DFT results

formula  space group  system  experiment  functional  result
LiHgI$_3$  C2/m  -  -  mTASK  calculated minimum direct band gap 2.752 eV
GeSi3  P-4m2  +1.6% uniaxial strain along [100]  -  r2SCAN  calculated minimum direct band gap 0.634 eV
BeHg$_2$ZnTe$_4$  R3m  -  -  HSE06  calculated minimum direct band gap 0.835 eV; hole effective mass (harmonic mean over directions) 0.176 m_e
Sr$_2$HgGe  Fm$\bar{3}$m  -  -  HSE06  calculated minimum direct band gap 0.431 eV
wurtzite gallium monoarsenide  -  +1.5% biaxial strain in the (11-20) plane  unstrained GaAs (F-43m): band gap = 1.42 eV (300 K, bulk)  TPSSh  calculated minimum direct band gap 0.858 eV; ΔE vs. the undeformed cell 4.481 meV/atom; mean in-plane stress (negative in compression) 2.220 GPa
Mg3N2  P63/mmc  -2.25% biaxial strain in the (0001) plane, other dimensions held  unstrained Mg3N2 (Ia-3): band gap = 2.8 eV  HSE12  calculated minimum direct band gap 3.149 eV; ΔE vs. the undeformed cell 13.60 meV/atom; mean in-plane stress (negative in compression) -8.259 GPa
Cs$_2$MgSiS$_4$  I$\bar{4}$2m  -  -  DD-r2SCANH  calculated minimum direct band gap 5.636 eV
SrZnC2O6  R-3  -0.75% biaxial strain in the (10-10) plane  -  DD-PBE0  calculated minimum direct band gap 8.742 eV
Sn$_2$Cd$_3$STe$_4$  R3m  -  -  r2SCAN  calculated minimum direct band gap 1.242 eV
tellurium(IV) oxide  C2  at 1.5 GPa  TeO2 (alpha-TeO2 (paratellurite), P41212) at ambient pressure: smallest direct gap = 3.79 eV (powder, diffuse reflectance spectroscopy)  DD-r2SCANH  calculated minimum direct band gap 4.381 eV
rubidium hexafluorotantalate(V)  Fm$\bar{3}$m  +1% uniaxial strain along [111]  -  evGW0@r2SCAN  calculated minimum direct band gap 11.98 eV
Sr2Bi2O7  Imma  -1% biaxial strain in the (010) plane  -  PBEsol  calculated minimum direct band gap 0.628 eV